Calculations on YGaSc3N5 in Cm with LDA (remark: doubtful: it includes the strain energy of another functional's geometry) yield an excess enthalpy over a mechanical mixture of C2/m Y2Sc3N5 and C2/m Ga2Sc3N5 of 33.92 meV per atom. With PBE, we obtain for the (0001) surface plane of Li3Al2 in No. 166 (4.7 Å film) a density of states within about 0.2 eV of the Fermi energy of 0.575 states/eV per atom. In experiments on LiNbO3 (R3c), the band gap is 4.19 eV (ultraviolet reflectivity). Calculations on ferroelectric LN in No. 161 with r2SCAN0 yield a calculated electronic band gap of 6.05 eV. With HSE06@PBE, we obtain for a 2D sheet of CdHgBr4 in No. 12 (2 layers) a VBM depth below vacuum of 7.74 eV. When bulk Ga0.5In0.5As (alloy, F-43m) is measured, the band gap is 0.75 eV. Calculations on the (11-20) surface plane of CuPt-ordered InGaAs2 (6.2 Å film) with HSE06 yield a calculated minimum direct energy gap of 1.260 eV. With LDA, we obtain for a sheet of InGaS2 in P63mc (3 layers) a calculated electronic band gap of 0.93 eV. Calculations on TiZrSn2S8 in No. 12 with PBE (remark: doubtful: it includes the strain energy of another functional's geometry) yield an excess enthalpy over a mechanical mixture of R-3m TiSn3S8 and R-3m TiZr3S8 of 29.64 meV per atom. Calculations on a neutral Ga antisite on the As site (site 1 of 2) in Ga3PAs2 in No. 156 (under +0.5% of biaxial strain in the (0001) plane ({111} on the underlying cubic axes), 24-atom cell, from the pure elements) with PBEsol (remark: doubtful: it includes the strain energy of another functional's geometry) yield an E_f of 1.61 eV. Calculations on the (110) surface plane of Ca2Ti2MnO8 in No. 12 (15.6 Å film) with SevenNet-l3i5+D3(BJ) (machine-learned potential) yield a specific surface energy of 1.14 J/m². With PBE, we obtain for the (111) surface plane of L12 TiCo3 (4.1 Å film) (remark: doubtful) an electron work function of 4.18 eV. With PBEsol, we obtain for the (11-20) surface of MgCdSe2 in P3m1 (10.7 Å film) an electron affinity of 4.06 eV. Calculations on Ge2Sc2SeTe4 in No. 8 with PBEsol yield a volume per atom of 26.9 A^3/atom. Calculations on the (11-20) surface plane of Na2HCl in No. 166 (5.6 Å film) with PBE yield a VBM depth below vacuum of 4.60 eV. In experiments on ZrTiO4 (alloy, Pbcn), the formation enthalpy is -3.496 eV/atom (298.15 K, oxide-melt solution calorimetry). With PBEsol, we obtain for zirconium titanate (ZrTiO4) in No. 12 an enthalpy of formation of -3.28 eV/atom. With PBEsol, we obtain for Au on the Cd site in defect chalcopyrite cadmium thioaluminate in No. 82 (1 in 5) an a-axis lattice constant of 5.538 angstrom, a unit cell dimension c of 10.01 angstrom, a ⟨d⟩ from the doped site to its 4 NNs of 2.446 angstrom and a relative variation of the volume per atom of -0.550 %. When K (Im-3m) is measured, the volume is 75.62 Å³/atom (diffraction). Calculations on K in Im-3m with PET-OMAD-S (machine-learned potential) yield a volume per atom of 70.6 A^3/atom.